Computed values

AgCuIn₂ in #139 | PBEsol | volume per atom 18.3 Å³/atom
rhombohedral barium bismuthate | LDA | volume per atom 16.1 Å³/atom; vs observed: volume 16.58 Å³/atom (diffraction)
Ga₄PBi₂Sb in #160 | r²SCAN | volume per atom 28.1 Å³/atom
HfTi₃Zn₂ in #99 | r²SCAN+SOC | volume per atom 16.9 Å³/atom
Ti₅Ge in #65 | LDA | volume per atom 15.4 Å³/atom
Pb₆HgS₆Se in #160 | r²SCAN | volume per atom 33.9 Å³/atom
CaSb₂ZrO₆ in #146 | r²SCAN (remark: doubtful) | volume per atom 16.9 Å³/atom
ZrNiSi in Imma | HISS | volume per atom 14.1 Å³/atom